Calculated properties

* L12 Ni$_{3}$Pt [Pm$\bar{3}$m, cubic]: GGA-PBEsol elastic constant C$_{44}$ 143.2 GPa, highest spin moment of any atom 0.724 μB, VRH Poisson's ratio 0.309, polycrystalline P-wave velocity 5.342 km s⁻¹, transverse elastic wave velocity in the polycrystal 2.810 km s⁻¹, Debye temperature Θ$_{D}$ from the average sound velocity 412.3 K
* TaAs [P-6m2], -3% biaxial strain in the (0001) plane: GGA-PBE out-of-plane strain ε$_{⊥}$ for the (0001) orientation 2.515 %
* Pb$_{2}$ZrTiO$_{6}$ [R3m, rhombohedral]: GGA-PBE (remark: doubtful: it includes the strain energy of another functional's geometry) energy relative to the Pmm2 phase 3.92 meV per atom
* cubic perovskite YAlO$_{3}$ [Pm$\bar{3}$m, cubic], under 5 GPa: GW (G0W0 from PBE) calculated VBM–CBM gap 4.68 eV
* L12 TiZn$_{3}$ [Pm$\bar{3}$m, cubic]: GGA-PBE volume per atom 15.1 Å³/atom [expt.: volume 15.20 Å³/atom (diffraction)]
* NiAs-type FeO, ε_[11$\bar{2}$0] = +3%, uniaxial: PET-OMat-S (machine-learned potential) (remark: doubtful: it relaxed to a cell whose proportions differ from the given one's by over 8%) volume per atom 10.9 Å³/atom [expt.: unstrained FeO (R-3m): volume 10.05 Å³/atom (10 K, diffraction)]
* ordered Ga$_{0.5}$Al$_{0.5}$P [R3m, rhombohedral], with the lattice vectors of InAlP$_{2}$: GGA-PBE nearest-neighbor distance averaged over all atoms 2.477 angstrom, average nearest-neighbor distance at the 4-coordinate Ga site 2.486 angstrom
* RuP$_{2}$ [Pnnm, orthorhombic], with the lattice vectors of RuAs$_{2}$: GGA-PBE nearest-neighbor distance averaged over all atoms 2.443 angstrom, average nearest-neighbor distance at the 4-coordinate P site 2.477 angstrom